Computed values

## C1 O8 Si2 Sn1 (C2, #5)
DFT-LDA results
remark: doubtful: it includes the strain energy of another functional's geometry
ΔHf: -2.22 eV/atom

## ordered Cd0.125Hg0.25Zn0.625S (Pm, #6)
GLLB-SC results
harmonic average of the effective mass of holes over crystal directions: 0.458 mₑ

## Hf2 O16 Si4 Sn1 Zr1 (Immm, #71), -1.2% equibiaxial strain in (001)
GGA-PBE results
longest Hf–neighbour distance in the first coordination sphere: 2.087 Å
ε⊥ (normal to the (001) plane): 0.856 %

## B20 CoSi
GFN1-xTB (tight binding) results
G_Hill: 73.78 GPa
E_VRH: 196.6 GPa
elastic stiffness constant C11: 318.6 GPa
elastic stiffness constant C12: 133.3 GPa
elastic stiffness constant C44: 63.34 GPa
observed: C11 = 345.3 GPa (single crystal, 300 K), C12 = 133.2 GPa (single crystal, 6.5 K, sound velocities), C44 = 115.9 GPa (single crystal, 300 K)